First-principles data

crystal & space group & case & observed & method & remark & result \\
\hline
KSr3Ta4O12 & No. 187 & - & - & r²SCAN & the magnetic order is undecided & net moment 0.05 μB/atom \\
Zn2GaAl3 & No. 164 & - & - & optB86b-vdW & - & net moment 0.00 μB/atom \\
Y2S3 & No. 71 & - & Y2S3 (monoclinic, P21/m): band gap = 2.58 eV & r²SCAN & - & calculated least direct gap 2.44 eV \\
Cu3In2AlO6 & C2/m & - & - & r²SCAN & - & static permittivity 8.6 \\
RbScTiV2O8 & No. 8 & - & - & r2SCAN+U & - & bulk modulus 146 GPa \\
InAlO3 & Pnma & (100) surface & - & r²SCAN & - & ionization energy 7.60 eV \\
AgZn2GaO4 & No. 121 & - & - & r²SCAN & - & density 6.12 g/cm³; energy above competing phases 81 meV/atom; cohesive energy 3.92 eV/atom \\
cinnabar-type HgTe & - & - & HgTe (F-43m): volume = 34.01 Å³/atom (diffraction) & r²SCAN & - & volume 32.8 Å³/atom \\
Sc3O4 & No. 63 & - & - & GGA-PBEsol & - & bulk modulus 192 GPa \\
Zn3Ga4N6(031) slab & No. 58 & - & - & r²SCAN & - & surface energy 1.38 J/m2 \\
NaTaS2 & No. 194 & - & - & r²SCAN & - & calculated band gap 0.77 eV \\
LiSi2As3 & Cmc21 & - & - & LDA & - & bulk modulus 56 GPa \\
Cs4MgBi2 & P21/c & - & - & r2SCAN, Reuss's bound at 300 K & - & Reuss bulk modulus at 300 K by r2SCAN 8.4 GPa \\
KGeNbO5 & No. 62 & - & - & r2SCAN+rVV10 & - & density 4.40 g/cm³; energy above competing phases 77 meV/atom; cohesive energy 5.66 eV/atom \\
LaTa7O19 & Amm2 & - & - & r²SCAN & - & calculated band gap 2.98 eV \\
Hf2CN & No. 123 & spin-orbit: if heavy & - & Ziman's formula (on r2SCAN's electron-phonon coupling, with PBEsol's spin-orbit correction) & - & rise of the phonon-limited resistivity with temperature at 300 K in r2SCAN, with any correction for spin-orbit coupling 0.450 % per K \\
TlIn2I3 & No. 164 & - & - & r2SCAN+rVV10 & - & net moment 0.00 μB/atom \\
Tm8SiP6 & No. 225 & - & - & r²SCAN & - & volume 23.1 Å³/atom \\
SrZnOTe & No. 160 & carriers: holes & - & full matrix elements in PBEsol, on HSE06's bands & - & hole mobility from full matrix elements 77 cm²/(V s) \\
MgSe & No. 194 & - & - & HSE & - & least vertical distance from the electrons' band to the next, near its edge, in HSE06, up to 5 eV 0.11 eV; limited density-of-states mass of the electrons in HSE06 0.99 mₑ \\
Cd5OS4 & No. 119 & - & - & r²SCAN & - & density 5.07 g/cm³; energy above competing phases 48 meV/atom; cohesive energy 2.85 eV/atom \\
Ca4CrV3O12 & No. 88 & - & - & r2SCAN+U & - & calculated band gap 0.00 eV \\
ScWC2 & No. 194 & - & - & r2SCAN, for the best-conducting or the mean polarisation & above a zero of ε1 at 1.06 eV that is too damped to count & energy of the lowest plasmon for the best-conducting or the mean polarisation 17.12 eV \\
LaOs2B2(101) slab & No. 70 & - & - & r²SCAN & - & surface energy 1.97 J/m2 \\
TaBO4 & I41/amd & - & - & r2SCAN, quasi-harmonic to first order & - & mean linear thermal expansion at 300 K by r2SCAN 3.1 10⁻⁶/K; mean linear thermal expansion from 300 to 1000 K by r2SCAN 4.6 10⁻⁶/K; mean Grüneisen parameter at 300 K by r2SCAN 0.95; thermal pressure coefficient at 300 K by r2SCAN 2.63 MPa/K \\
LiTi4N5 & I4/m & - & - & GGA-PBEsol & - & bulk modulus 265 GPa \\
SiSe2 & No. 164 & - & - & r2SCAN with the gap of HSE06, with independent particles & - & highest principal refractive index at 1550 nm 3.11 \\
MgCdSb2 & P212121 & (010) surface & - & r²SCAN & - & surface energy 0.43 J/m2 \\
Cu2O & C2/m & - & Cu2O (Pn-3m): volume = 12.97 Å³/atom (diffraction) & a learned potential, at 300 K with vibrations, on a structure that the potential relaxed and DFT didn't & - & volume at 300 K with vibrations by a learned potential 12.68 Å³ per atom \\
NaCd4O4(112) slab & No. 87 & - & - & GGA-PBEsol & - & surface energy 0.58 J/m2 \\
Pd6PH2 & No. 123 & - & - & r²SCAN & - & bulk modulus 177 GPa \\
Y15Bi4Mg5AsSe15 & No. 25 & - & - & r2SCAN+rVV10 & - & calculated band gap 0.00 eV \\